Benchmark for DyBi2O4I (P4/mmm)

Lattice constant c
- experiment: 9.562 Å (diffraction)
- calculated, DFT (PBE): 9.757 Å

Volume
- experiment: 18.23 Å³/atom (diffraction)
- calculated, SevenNet-l3i5 (machine-learned potential): 18.96 Å³/atom
- calculated, DFT (PBE): 18.96 Å³/atom
- calculated, DFT (r2SCAN): 18.5 Å³/atom

Lattice constant a
- experiment: 3.906 Å (diffraction)
- calculated, DFT (PBE): 3.951 Å